Compound  Symmetry  Case  observed  Theory  Remark  Result
CdCl2-type NiCl₂  -  pressure: 4.5 GPa  NiCl2 (R-3m) at ambient pressure: volume = 20.31 Å³/atom (diffraction)  PBE+D3(BJ)  -  volume 17.5 Å³/atom
ZnGaInO₄  #160  +1% (0001) biaxial strain  -  DFT-PBEsol  doubtful  hole mass (harmonic mean over directions) 1.012 m_e
3R-LaCuO₂  -  -  a = 3.833, c = 17.092 Å (delafossite)  DFT-PBEsol  -  density 5.501 g/cm³; mean distance to the nearest neighbour 1.952 Å; lattice constant a 3.819 Å; mean distance from the La site to its 6 nearest neighbours 2.424 Å
NbTa₂N₃  #187  -  -  DFT-PBE  -  volume 10.9 Å³/atom
CsI  #225  +1% (111) biaxial strain  unstrained CsI (Pm-3m): band gap = 6.2 eV  GLLB-SC  -  computed smallest direct gap 7.535 eV
TaNb₂VS₈  #65  -  -  DFT-r2SCAN  -  density of states within about 0.4 eV of the Fermi level 0.454 states/eV per atom; spin polarisation near the Fermi level 27.12 %; largest spin moment on one atom 1.848 μB
wurtzite ZnS  -  -2.4% uniaxial strain parallel to [112̄0]  -  DFT-PBEsol  -  mean transverse strain 0.702 %
MnCoLuO₄  #160  -  -  PET-OMat-S (machine-learned potential)  -  shear modulus (Hill average) 56.44 GPa; Young's modulus (Hill average) 150.4 GPa; elastic constant C11 225.3 GPa; elastic constant C12 127.2 GPa; elastic constant C13 106.6 GPa; elastic constant C33 218.6 GPa
PdCo₂RuSi₈  #123  -  -  DFT-PBEsol  -  density of states within about 0.4 eV of the Fermi level 0.298 states/eV per atom
Ni  #225  -  saturation moment per atom = 0.605 μB (absolute saturation)  LAK  -  net magnetic moment 0.77 μB/atom
TiZrSr₂O₆  #87  -3% (110) biaxial strain  -  rigid-ion Morse (force field)  -  volume 12.7 Å³/atom
InGa3O6  R3  +3% biaxial strain in the (0001) plane, other dimensions held  In0.5Ga1.5O3 (alloy, monoclinic beta-Ga2O3 type (dominant), C2/m): band gap = 4.55 eV (film)  DFT (LDA)  -  computed smallest direct gap 1.970 eV
anatase TiO₂  #141  -2% uniaxial strain parallel to [001]  -  GFN1-xTB (tight binding)  -  lowest optical phonon at the zone centre (negative if imaginary) 29.29 cm⁻¹
WZnO₄  -  two-dimensional (2D) nanosheet, ε_biax = +2% in plane  -  DFT-PBEsol  -  ionization energy 7.62 eV
FeSb₃ skutterudite  -  using the RhSb₃ cell parameters  -  DFT-PBE  -  density of states within about 0.4 eV of the Fermi level 0.699 states/eV per atom; spin polarisation near the Fermi level -75.64 %; largest spin moment on one atom 1.195 μB
CsCl-type TlI  #221  -  density = 7.45 g/cm³ (red cubic), a = 4.2 Å (CsCl type, 298 K)  DFT-PBE  -  density 6.989 g/cm³; mean distance to the nearest neighbour 3.711 Å; lattice constant a 4.286 Å; mean distance from the Tl site to its 8 nearest neighbours 3.711 Å
CdO  -  two-dimensional (2D) nanosheet  -  DFT-r2SCAN  doubtful  formation energy -0.84 eV/atom
Pb₃Mg₂S₄Se  #44  -  -  PET-MAD-S 1.6 (machine-learned potential)  without LO-TO splitting  highest zone-center phonon frequency 306 cm-1
CoIrSi₄  #123  -  -  WC  -  computed band gap 0.00 eV
Nb₄TaZrN₆  #12  pressure: 2.5 GPa  -  PET-OMat-S (machine-learned potential)  -  volume 11.1 Å³/atom
NbTaO₄  #47  +1% uniaxial strain parallel to [010]  -  DFT-PBEsol  -  volume 11.7 Å³/atom
CoCsCl₃  #194  pressure: 1 GPa  -  DFT-PBE  -  net magnetic moment 0.60 μB/atom
Ta2MoSi6  C222  -  -  DFT-PBE  -  computed band gap 0.00 eV
PbSn₆Si₃  #8  -  -  PBE+D3  doubtful: it includes the strain energy of another functional's geometry  formation energy 0.15 eV/atom